Simulation summary

formula & space group & case & method & mean atomic volume [A^3/atom] & expt. \\
\hline
TaTi2Si3C6 & P3m1 & - & PET-MAD-S 1.6 (machine-learned potential) & 11.9 & - \\
ZrO2 & Pca21 & +0.5% biaxial strain in the (001) plane & r2SCAN meta-GGA & 11.5 & unstrained ZrO2 (Pca21): volume 11.28 Å³/atom (diffraction) \\